Computed values

r2SCAN meta-GGA predicts that Sc3TiCo16Au4 (P-43m) (remark: doubtful) has a density of states within about 0.4 eV of the Fermi energy of 0.889 states/eV per atom, a spin polarization P close to the Fermi level of -59.41 %, a maximum local spin moment of 1.804 μ_B and an alloy formation enthalpy from the F-43m parent compounds TiCo4Au and ScCo4Au of -4.530 meV/atom.
DFT (PBEsol) predicts that a Cu substitutional on Cd in Pb3CdSSe3 (P1) (site fraction 1/4) has a substitution energy of 1.48 eV.
r2SCAN+SOC predicts that BaAu2GaGe (Cmme) has a density of states within about 0.4 eV of the Fermi energy of 0.468 states/eV per atom.
r2SCAN meta-GGA predicts that the (010) surface of FePt3Ni4 (Immm) (3.7 Å film) has a work function Φ of 5.12 eV.
DFT (PBEsol) gives FrK2As (Fm-3m) (remark: without LO-TO splitting) a highest optical phonon frequency at Γ of 115 cm^-1.
r2SCAN meta-GGA gives Cr8Ni (C2/m) an atomic volume of 11.2 Å^3/atom.
r2SCAN meta-GGA gives a Lu substitutional on Mg in layered hexagonal MgMoN2 (site fraction 1/8) a unit-cell parameter a of 2.944 Å, a unit cell dimension c of 10.55 Å, an average nearest-neighbor distance at the 6-coordinate dopant site of 2.223 Å and a volumetric strain based on volume per atom of 2.592 %.
PET-OMat-S (machine-learned potential) predicts that Mn3Sn (Fm-3m) (remark: not the ground state) has an atomic volume of 13.8 Å^3/atom. Measurements on Mn3Sn (P63/mmc) find a volume of 15.77 Å³/atom (diffraction).
SCAN gives SnGe (P6_3/mmc) a density of states within about 0.4 eV of the Fermi energy of 0.061 states/eV per atom.
N12 gives a neutral Ga-on-In antisite defect (site 3 of 3) in In3Ga4AsSb6 (P1) (28-atom supercell, referenced to the pure elements) a formation enthalpy of -0.24 eV.
r2SCAN meta-GGA gives a neutral Nb vacancy (site 2 of 5) in TiNb12Al3 (Pmmm) (32-atom cell) an average outward displacement of the defect's nearest neighbors of 0.013 Å and a maximum host-atom displacement Δr_max of 0.220 Å.
TM gives the (100) TaRuRhGa surface (I-4m2) (t_film = 8.2 Å) (remark: doubtful: it includes the strain energy of another functional's geometry) a surface formation energy of 2.87 J m⁻².